Computed values

Q: What does PBEsol give for SrCaSnPbTe₄ (P2/m) (+1% uniaxial strain along [010])?
A: The hole mass (harmonic mean over directions) is 0.266 m_e, the energy relative to the unstrained cell is 0.440 meV/atom and the uniaxial stress, positive in tension is 0.431 GPa.

When TiO2 (Pnma) is measured, a = 9.459, b = 2.958, c = 4.902 Å (diffraction, on the paper's own axes). When unstrained TiO2 (TiO2-R (ramsdellite), Pnma) is measured, the density is 3.87 g/cm³.
Q: What does HSE06 give for ramsdellite titanium(IV) oxide (+1.2% uniaxial strain along [001])?
A: The lattice constant a is 9.377 Å, the lattice constant b is 2.951 Å, the lattice constant c is 4.952 Å, the density is 3.871 g/cm³, the mean distance to the nearest neighbour is 1.885 Å and the shortest distance from Ti to its first shell of neighbours is 1.879 Å.

Task: estimate the MACE-MPA-0 (machine-learned potential) result for the lanthanum iridium cobalt oxide LaIrCoO₆ (P312).
Answer: shear modulus (Hill average) 37.47 GPa, Young's modulus (Hill average) 101.6 GPa, elastic constant C11 172.1 GPa, elastic constant C12 93.43 GPa, elastic constant C13 90.14 GPa and elastic constant C33 164.0 GPa

Q: What does WC give for trichromium silicide (Cr₃Si) (Pm-3n) (+2% biaxial strain in the (001) plane)?
A: The density of states within about 0.2 eV of the Fermi level is 0.706 states/eV per atom.

Task: estimate the r²SCAN result for intermetallic LuMoFe (Imma).
Answer: magnetic moment 0.4 μB/atom

Q: What does LDA give for HfZr₇C₄P (R3m)?
A: The volume is 17 Å³/atom.

Q: What does PBEsol give for La3Au3Bi4 (I-43d) (at 0.5 GPa)?
A: The volume is 27 Å³/atom.

Task: estimate the MACE-MPA-0 (machine-learned potential) result for PtFeNi4 (Pmmm).
Answer: volume 12 Å³/atom

Q: What does MACE-MPA-0 (machine-learned potential) give for Sc4SiTe3 (Pm-3m) (remark: without LO-TO splitting)?
A: The highest zone-center phonon is 230 cm-1.

Q: What does PBEsol give for intermetallic HfCo₂Sn (P4/mmm)?
A: The energy relative to the Fm-3m order is 166.5 meV/atom.

Q: What does r2SCAN+D3(BJ) give for SbS (P-3m1)?
A: The density is 5.005 g/cm³, the mean distance to the nearest neighbour is 2.734 Å, the lattice constant a is 3.950 Å and the mean distance from the Sb site to its first shell of neighbours is 2.789 Å.

Task: estimate the HSE06 result for intermetallic AgCo₇ (P-6m2) (remark: doubtful: the cell isn't fully relaxed).
Answer: formation energy 0.1 eV/atom

Q: What does LDA give for BaSrAgSb (F-43m)?
A: The volume is 31 Å³/atom.

Experiment gives Se (grey selenium) at ambient pressure a band gap of 1.8 eV (300 K).
Task: estimate the M06-SX result for Se (P42/mnm) (at 4 GPa).
Answer: calculated band gap 0.0 eV

Q: What does r²SCAN give for VCrP8 (C2) (on the lattice of TiCrP8) (remark: doubtful)?
A: The density of states within about 0.2 eV of the Fermi level is 0.138 states/eV per atom, the spin polarisation near the Fermi level is -23.86 % and the largest spin moment on one atom is 1.773 μB.

Task: estimate the WC result for intermetallic Mo₃Ru₃AgAl (Pmm2) (+3% shear strain between [010] and [001]).
Answer: density of states within about 0.2 eV of the Fermi level 0.961 states/eV per atom